DFT results

Crystal & Symmetry & System & Functional & Remark & Result & measured \\
\hline
monostrontium ruthenate & Cmcm & - & DFT-LDA & - & energy of formation -2.19 eV/atom & - \\
WGe2 & I4/mmm & - & MS2 & - & density of states within about 0.2 eV of the Fermi level 0.258 states/eV per atom; mean Fermi velocity 4.617 10⁵ m/s & - \\
La2TiFeS6 & Fm-3m & - & DFT (PBE) & doubtful & density of states within about 0.2 eV of the Fermi level 0.219 states/eV per atom & - \\
HfTi3MoN5 & R3m & - & SevenNet-l3i5 (machine-learned potential) & without LO-TO splitting & top optical phonon 576 cm-1 & - \\
GaAlNP & Cm & +1.6% biaxial strain in the (001) plane & MACE-MPA-0 (machine-learned potential) & - & energy relative to the unstrained cell 3.751 meV/atom; mean in-plane stress, positive in tension 2.428 GPa & - \\
SrZrPt2Bi2 & R3m & +1.5% biaxial strain in the (0001) plane & DFT (PBE) & - & density of states within about 0.2 eV of the Fermi level 0.142 states/eV per atom; energy relative to the unstrained cell 4.247 meV/atom; mean in-plane stress, positive in tension 1.870 GPa & - \\
cubic trilithium bismuthide & - & under uniaxial strain of -2.25% in the [111] direction & revPBE & - & hole mass (harmonic mean over directions) 0.160 m_e; energy relative to the unstrained cell 2.535 meV/atom; uniaxial stress, positive in tension -1.885 GPa & - \\
niobium tungsten molybdenum sulfide NbWMoS$_{6}$ & Cm & - & r²SCAN+D3(BJ) & - & volume 18.2 Å³/atom & - \\
Ge3Si3N8 & Pm & -1.5% biaxial strain in the (100) plane & DFT (PBEsol) & - & lattice constant a 7.858 Å; lattice constant b 2.948 Å; lattice constant c 7.726 Å; density 4.397 g/cm³; mean distance to the nearest neighbour 1.753 Å; shortest distance from N to its first shell of neighbours 1.722 Å & - \\
titanium(IV) oxide & P3$_{2}$21 & under uniaxial strain of -1.6% in the [1$\bar{1}$00] direction & PBEsol+U & - & mean electron mass 1.40 m_e & unstrained TiO2 (anatase, I41/amd): electron mass 1 m_e (approximate) \\
magnesium lanthanum germanide MgLa$_{2}$Ge$_{2}$ & P4/mbm & - & DFT (PBEsol) & - & density 5.907 g/cm³; mean distance to the nearest neighbour 2.854 Å; lattice constant a 7.520 Å; lattice constant c 4.448 Å; mean distance from the La site to its 15 nearest neighbours 3.505 Å & a = 7.591, c = 4.486 Å (powder X-ray diffraction) \\
zirconium titanium nitride Zr$_{3}$TiN$_{4}$ & P4/mmm & under biaxial strain of +1.5% in the (001) plane & DFT (PBE) & - & lattice constant a 3.252 Å; lattice constant c 8.967 Å; density 6.612 g/cm³; mean distance to the nearest neighbour 2.204 Å; shortest distance from N to its first shell of neighbours 2.170 Å; longest distance from N to its first shell of neighbours 2.314 Å & - \\